First-principles data

Formula & Space group & Case & lab value & Method & Remark & Result \\
\hline
orthorhombic Al2GaN3 & Imm2, No. 44 & uniaxial strain ∥ [001]: -0.75% & Al2GaN3 (alloy, P63mc): band gap = 4.87 eV (film, optical transmittance and reflectance) & DD-r2SCANH & - & calculated lowest direct bandgap 5.344 eV \\
L12 FeNi3 & - & - & saturation moment per atom = 1.22 μB (single crystal, 300 K, atomically ordered, volume magnetization) & PBEsol & - & total magnetic moment per atom 1.2 Bohr magnetons per atom \\
tetragonal Pt2RhSn & P4/mmm, No. 123 & ε = +2.4% along [110], all other strain components zero & - & HSE06 & without LO-TO splitting & highest phonon wavenumber at q = 0 (without LO–TO splitting) 199 cm⁻¹ \\
tetragonal CuMn4Pd3 & P4/mmm, No. 123 & - & - & LDA & not the ground state; doubtful & DOS within ~0.2 eV of EF 0.630 states/eV per atom; spin polarization near the Fermi level -54.65 % \\
tetragonal HfP2V3 & I4mm, No. 107 & biaxial ε∥ = +1.5%, (110) plane & - & r2SCAN & - & lowest ω_opt(Γ) (< 0 if imaginary) 109.4 cm⁻¹ \\
rhombohedral CdF6Pb & R-3, No. 148 & - & - & N12 & - & direction-averaged optical dielectric constant 2.550; zero-frequency electronic refractive index (directional average) 1.597; birefringence n∥ − n⊥ relative to the optic axis 0.036 \\
monoclinic Cl2Cs2F4Ti & C2/m, No. 12 & +1.6% biaxial strain parallel to (001), zero out-of-plane strain & - & PBEsol & - & elastic strain energy 1.062 meV atom⁻¹; mean in-plane stress σ∥ (positive = tensile) 0.382 GPa \\
orthorhombic Sc2Se2Te & Immm, No. 71 & - & - & DD-r2SCANH & - & calculated lowest direct bandgap 2.131 eV \\